Computed values

BaAl<sub>4</sub>Te<sub>7</sub> [Pmn2<sub>1</sub>] | HSE06 with spin-orbit coupling | calculated band-gap energy: 2.01 eV
Lu<sub>2</sub>AuS<sub>2</sub>F<sub>3</sub> [R-3m] | HSE06 hybrid DFT | V/N: 19.5 Å³/atom
Zr3Au2Al [Fd-3m] | r2SCAN meta-GGA | magnetization M: 0.00 μ_B/atom
CrRuCl6 [C2] | r2SCAN+U+rVV10 | formation energy per atom: -1.07 eV per atom
Gd<sub>2</sub>BeO<sub>4</sub> [P2<sub>1</sub>/c] | a learned potential, harmonic, on a structure that the potential relaxed and DFT didn't | lowest Γ-point optical phonon frequency from a machine-learned potential (negative if imaginary): 71 cm^-1 | ML-potential frequency of the top Gamma-point phonon excluding the LO shift: 871 cm^-1 | minimum phonon frequency over cell-doubling q-points with a machine-learned interatomic potential (negative values denote imaginary frequencies): 48 cm^-1 | frequency of the most unstable phonon mode with a machine-learned interatomic potential (negative, or 0 if all modes are stable): 0 cm^-1 | upper limit of the phonon spectrum predicted by an ML potential: 897 cm^-1 | MLIP-predicted mean phonon wavenumber: 381 cm^-1
Th<sub>2</sub>Co<sub>9</sub>Ni<sub>8</sub> [C2/m] | r2SCAN meta-GGA | formation energy per atom: -0.15 eV per atom
Sr2Mn2O5 [Ama2] | r2SCAN+U | magnetization M: 0.00 μ_B/atom
Ge<sub>3</sub>VO<sub>8</sub> [Cmmm] | r2SCAN meta-GGA | magnetization M: 0.00 μ_B/atom
ilmenite-type NiMnO3 [R-3], transition: Curie | PBE+U linear response, mean field | mean-field Curie temperature from linear-response theory: 274 K
Cs2HgSnPo4 [C222] | HSE06 hybrid DFT | calculated band-gap energy: 0.29 eV
Ca2CuO2Br2 [I4/mmm] | DFT (PBE) | V/N: 21.0 Å³/atom [experiment: volume = 18.52 Å³/atom (diffraction)]
U<sub>3</sub>Fe<sub>2</sub>Si<sub>7</sub> [Cmmm] | DFT (PBE) | mass density: 8.72 g/cm³ | E<sub>compound</sub> − E<sub>competing</sub> phases: 0 meV/atom | cohesive energy of the solid: 5.50 eV per atom | electronic DOS g(E<sub>F</sub>): 1.34 per eV per atom [experiment: density = 8.6 g/cm³ (X-ray density, X-ray diffraction)]
FeAl2F9 [P-3m1] | r2SCAN+U | mass density: 3.10 g/cm³ | E<sub>compound</sub> − E<sub>competing</sub> phases: 25 meV/atom
ScTaAl<sub>3</sub>C<sub>4</sub> [P-6m2] | DFT (PBE) | magnetization M: 0.00 μ_B/atom
Zr<sub>5</sub>Os<sub>3</sub> [P6<sub>3</sub>/mcm] | r2SCAN meta-GGA | formation energy per atom: -0.40 eV per atom
Cs<sub>2</sub>Sn<sub>2</sub>S<sub>5</sub> [C2/c] | r2SCAN+rVV10 | mass density: 3.99 g/cm³ | E<sub>compound</sub> − E<sub>competing</sub> phases: 23 meV/atom | cohesive energy of the solid: 3.58 eV per atom